Simulation summary

Crystal	Symmetry	Case	observed	Method	Result
TiVO4	#119	started as F222	-	SCAN	D(E) averaged from about 0.2 eV below to about 0.2 eV above E_F 0.500 states/eV per atom; DOS spin polarization near E_F 99.92 %; maximum atom-resolved spin moment 1.030 μ_B
CoPd	#221	-	CoPd (alloy, Fm-3m): ordered moment = 2 μB (for Co, neutron diffuse scattering)	LDA	D(E) averaged from about 0.2 eV below to about 0.2 eV above E_F 1.696 states/eV per atom; average v_F 2.358 10⁵ m/s; DOS spin polarization near E_F -83.58 %; maximum atom-resolved spin moment 1.892 μ_B